Calculated properties

Task: estimate the HISS result for Zr5Nb (C2/m).
Answer: mean atomic volume 22.7 Å³/atom

Q: What does HSEsol give for Ag5Sn (P-62m)?
A: The mean atomic volume is 17.7 Å³/atom.

Task: estimate the DFT (r2SCAN) result for HfZr4MoN6 (P3m1).
Answer: mean atomic volume 11.6 Å³/atom

Q: What does DFT (PBEsol) give for In2GaAlSbP3 (Pm)?
A: The electron band mass is 0.14 m₀.

Task: estimate the DFT (PBEsol) result for In5Sb3Te3 (Pmm2).
Answer: bulk modulus B 27 GPa

Q: What does r²SCAN+D3(BJ)-ATM+SOC give for Y2CSe (R-3m)?
A: The mean density of states in a window of roughly ±0.4 eV centred on EF is 0.056 states/eV per atom.

Task: estimate the AM05 result for Be2CdZnS4 (P3m1) (remark: doubtful: it includes the strain energy of another functional's geometry).
Answer: ΔEf -0.72 eV atom⁻¹

Q: What does PET-OMat-S (machine-learned potential) give for Sn7Ge3PbSi (P3m1) (P = 1.5 GPa)?
A: The lowest zone-center optical phonon frequency (negative if imaginary) is 22.64 cm^-1.

Q: What does DFT (r2SCAN) give for WMo2S5Te (Cm)?
A: The orientationally averaged effective hole mass (harmonic average) is 0.846 m₀.

Task: estimate the r²SCAN+D3(BJ) result for Sr2TeBrCl (P3m1).
Answer: mean atomic volume 33.4 Å³/atom

Q: What does PET-OMAD-S (machine-learned potential) give for Cs2Te5 (C2/m)?
A: The mean atomic volume is 39.7 Å³/atom.

Task: estimate the rVV10 result for Ga3TeSe2 (Cm) (-0.5% biaxial strain parallel to (001)).
Answer: mean atomic volume 27.5 Å³/atom

Q: What does M06-HF give for ordered CdSe0.25Te0.75 (Amm2)?
A: The computed electronic band gap is 6.17 eV.

Q: What does DFT-LDA give for Ti3WAl4 (C2/m)?
A: The ΔEf is -0.33 eV atom⁻¹.

Q: What does DFT (PBEsol) give for CsNaS (P4/nmm)?
A: The mean atomic volume is 29.2 Å³/atom.
In the lab, CsNaS (P4/nmm) shows a volume of 30.43 Å³/atom (diffraction).

Task: estimate the DFT (PBEsol) result for Zn6HfO8 (Fm-3m).
Answer: bulk modulus B 152 GPa